Benchmark for SmFeO3 (Pnma)

Volume: calculated: SevenNet-0 (machine-learned potential) 12.08 Å³/atom; DFT (r2SCAN) 11.69 Å³/atom; DFT-PBEsol 10.71 Å³/atom | lab: 11.63 Å³/atom (diffraction); 11.64 Å³/atom (296 K, diffraction)
Density: calculated: DFT-PBEsol 7.88 g/cm³ | lab: 7.26 g/cm³ (orthorhombic); 7.239 g/cm³ (single crystal, X-ray density, X-ray diffraction); 7.257 g/cm³ (perovskite, from unit-cell volume)
Band gap: calculated: DFT (r2SCAN) 0.00 eV; DFT-PBEsol 0.00 eV | lab: 2.06 eV (optical gap)